Simulation summary

| Crystal | Space group | Theory | Remark | Result | measured |
|---|---|---|---|---|---|
| Ca2BN2Cl | C2/m | r²SCAN | - | computed minimum direct energy gap 3.12 eV | Ca2BN2Cl (Pnma): band gap 3.99 eV (powder, diffuse reflectance) |
| KAsO2 | Pbcm | HSE | - | computed minimum direct energy gap 5.21 eV | - |
| YAs | F-43m | HSE | - | computed minimum direct energy gap 2.28 eV; density 4.05 g/cm^3; energy relative to competing phases 564 meV/atom | YAs (cubic, Fm-3m): density 5.59 g/cm³ |
| half-Heusler ZrPdPb | F-43m | r²SCAN | - | computed minimum direct energy gap 1.22 eV | - |
| BaCd2MnTe4 | P3121 | r²SCAN+rVV10 | - | computed minimum direct energy gap 1.44 eV | - |
| NaMgCd3P3 | P21/m | HSE | - | computed minimum direct energy gap 1.01 eV | - |
| AlPO4 | I-4 | HSE | - | computed minimum direct energy gap 7.66 eV | - |
| TlAgZn2Te4 | I-42m | HSE | - | computed minimum direct energy gap 0.89 eV | - |
| SiP | C2/m | HSE | - | computed minimum direct energy gap 1.69 eV | SiP (Cmc21): band gap 1.71 eV |
| AgBaSeF | P4/nmm | HSE | - | computed minimum direct energy gap 2.27 eV | - |
| K2NaOF | P4/nmm | HSE | - | computed minimum direct energy gap 3.44 eV | - |
| TlPt2S3 | P-3m1 | HSE | - | computed minimum direct energy gap 1.58 eV | - |
| ordered chalcopyrite ZnSnP2 | - | HSEsol | - | computed minimum direct energy gap 1.74 eV; computed E_g^SOC 1.70 eV; density 4.61 g/cm^3; energy relative to competing phases -15 meV/atom | band gap 1.45 eV (298 K), band gap 1.45 eV (chalcopyrite), density 4.52 g/cm³ (chalcopyrite, 298 K, X-ray) |
| RbCaBi | P4/nmm | HSE | - | computed minimum direct energy gap 1.55 eV | - |
| Tl2AgAuCl4 | P42/mcm | HSE | - | computed minimum direct energy gap 2.68 eV | - |
| NdAgTe2 | P-3m1 | HSEsol | 4f levels left out | computed minimum direct energy gap 1.30 eV | - |
| ordered Hg0.5Cd1.5SeI2 | Pm | HSE | - | computed minimum direct energy gap 2.86 eV; density 4.71 g/cm^3; energy relative to competing phases 42 meV/atom | - |
| Ba2MgO3 | Immm | r²SCAN | - | computed minimum direct energy gap 2.18 eV | - |
| BOF | P21 | r²SCAN+rVV10 | - | computed minimum direct energy gap 7.72 eV | - |
| LaHSe | P-6m2 | HSE | - | computed minimum direct energy gap 3.22 eV | - |
| BiSc3O4Cl4 | P4mm | r²SCAN+rVV10 | - | computed minimum direct energy gap 3.80 eV | - |
| Os3Si4As3 | Im-3m | HSE | - | computed minimum direct energy gap 1.45 eV | - |
| GdInCl6 | R-3 | r²SCAN | - | computed minimum direct energy gap 3.80 eV | - |
| CsCd2Se3 | P41212 | r²SCAN+rVV10 | - | computed minimum direct energy gap 1.69 eV | - |